Calculated properties

Experimentally, BiMn2O5 (Pbam) has a bulk modulus of 138 GPa (synchrotron powder XRD in diamond anvil cell). We ran LDA, Reuss's bound, as under hydrostatic pressure on mullite-type BiMn2O5 and found that its bulk modulus is 171 GPa.